Zn₆TeS₅ (P31m)
functional: PET-OMat-S+D3(BJ) (machine-learned potential)
cell volume per atom: 20.8 Å³ per atom

Ba₂Zn₂Pb (C2/c)
functional: DFT-PBEsol
cell volume per atom: 30.1 Å³ per atom

Ge₂TeSe (P4/mmm)
functional: SCAN+rVV10
cell volume per atom: 23.9 Å³ per atom

MgCd₂Zn₂O₅ (P1), Cm order
functional: DFT-r2SCAN
cell volume per atom: 13.5 Å³ per atom

CdHfO₃ (R3̄)
functional: DFT-r2SCAN
cell volume per atom: 13.1 Å³ per atom

Au₂GaBSe₄ (Ama2)
functional: DFT-PBEsol
cell volume per atom: 21.7 Å³ per atom

Ba2BiSb3S8 (Cm)
functional: rev-vdW-DF2
cell volume per atom: 27.5 Å³ per atom

Mg₃In₂O₆ (R3m)
functional: r2SCAN+rVV10
cell volume per atom: 12.6 Å³ per atom

CsIBr (C2/m), C2/m order with 100% unlike pairs
functional: DFT-HSE06
cell volume per atom: 53.0 Å³ per atom

ZrMnZn3Hg (R3m), +1.6% uniaxial strain along [0001]
functional: PET-OMat-S (machine-learned potential)
cell volume per atom: 17.3 Å³ per atom

ScGeSbSe₄ (R3m), -0.8% biaxial strain in the (0001) plane
functional: rev-vdW-DF2
cell volume per atom: 24.7 Å³ per atom

NiAgRh5 (R3m)
functional: DFT-PBEsol
cell volume per atom: 13.5 Å³ per atom

Lu₄FeMg₃ (P4/mmm)
functional: DFT-PBEsol
cell volume per atom: 22.8 Å³ per atom

SbTeBr (P3m1)
functional: HSE06+D3
cell volume per atom: 33.4 Å³ per atom

CClAs (I4mm), at 1.5 GPa
functional: HSE06+D3
cell volume per atom: 28.7 Å³ per atom

NiAlPb (F4̄3m)
functional: DFT-r2SCAN
cell volume per atom: 18.4 Å³ per atom

La₅RuSe₄ (I4/m)
functional: DFT-PBEsol
cell volume per atom: 27.2 Å³ per atom

Mg₃Cu₂Zn₂P₄ (P3̄m1), -0.8% uniaxial strain along [11-20]
functional: DFT-r2SCAN
cell volume per atom: 16.2 Å³ per atom

Hg₃Mg₅S₇Se (P3m1), +1% biaxial strain in the (0001) plane
functional: SevenNet-l3i5 (machine-learned potential)
cell volume per atom: 25.3 Å³ per atom

MgGeO₃ (R3), R3 order with 62% unlike pairs
functional: DFT-r2SCAN
cell volume per atom: 9.7 Å³ per atom
experiment: MgGeO3 (C2/c): volume 10.88 Å³/atom (293 K, diffraction)

Cu₂Cr₃SbSe₈ (R3̄m), spins parallel
functional: DFT-PBEsol
cell volume per atom: 20.3 Å³ per atom

In₇P₂As₃Sb₂ (Cm)
functional: DFT-PBEsol
cell volume per atom: 29.1 Å³ per atom

CaC2 (I4/mmm), at 6 GPa
functional: PBEsol+D3(BJ)
cell volume per atom: 13.8 Å³ per atom
experiment: CaC2 (P-1) at ambient pressure: volume 16.32 Å³/atom (diffraction)

KVN₂ (Fd3̄m)
functional: DFT-PBEsol
cell volume per atom: 17.2 Å³ per atom

InGa₃AsPSb₂ (I2₁2₁2₁)
functional: DFT-r2SCAN
cell volume per atom: 26.5 Å³ per atom

C₆H₆N₄O₂ (P1̄), +1.5% biaxial strain in the (001) plane
functional: PET-OMAD-S+D3(BJ) (machine-learned potential)
cell volume per atom: 8.9 Å³ per atom
experiment: unstrained C6H6N4O2 (P-1): volume 9.31 Å³/atom (153 K, diffraction)

MgGe₂ (P6/mmm)
functional: DFT-HSE06
remark: doubtful: it relaxed to a cell whose proportions differ from the given one's by over 8%
cell volume per atom: 18.8 Å³ per atom

C₄H₆O₂Se₂ (P1̄)
functional: r2SCAN+D4
cell volume per atom: 11.5 Å³ per atom

K₂Sn₂O₅ (C2/m)
functional: DFT-r2SCAN
cell volume per atom: 17.9 Å³ per atom

C₂₀H₈S₂ (P2₁/c), at 6 GPa
functional: rVV10
cell volume per atom: 8.7 Å³ per atom
experiment: C20H8S2 (P21/c) at ambient pressure: volume 10.75 Å³/atom (173 K, diffraction)

Sr₂NiO₃Cl (P4/nmm)
functional: DFT-HSE06
cell volume per atom: 15.6 Å³ per atom

ScRh₄In₃ (Pmmm), -3% uniaxial strain along [010]
functional: DFT-PBEsol
cell volume per atom: 16.1 Å³ per atom